DFT results

Formula; Space group; System; measured; Method; Remark; Volume per atom [Å³ per atom]
tetragonal SiS2; -; -; volume = 21.34 Å³/atom (diffraction); r2SCAN; -; 22.3
Nb2AuC; P6_3/mmc; -; -; TM; -; 14.7
Ag3TiF7; R3m; +1% strain applied along the [11-20] axis; -; PBEsol; -; 13.1
MgZn3O4; P-4m2; -; -; r2SCAN; -; 11.8
Mg3Pt2Au; P4/mmm; (110) biaxial strain, ε = +1.5%; -; r2SCAN; -; 16.4
MgY3C; Pm-3m; +1% strain applied along the [110] axis; -; AM05; -; 24.2
SrCaAuSb; F-43m; -; -; PBEsol; -; 27.3
Ga2SiTe; I-42d; -2% uniaxial strain along [001]; -; r2SCAN; -; 25.6
TaRhNiMn; I-4m2; -; -; PBEsol; not the ground state; 13.2
CsMg2Cd2As3; P4mm; -; -; PBEsol; -; 26.6
Cd3S2Se; Imm2; -; -; HISS; -; 26.1
Ru4Al3Si; Pmmm; -; -; SCAN+rVV10; -; 12.7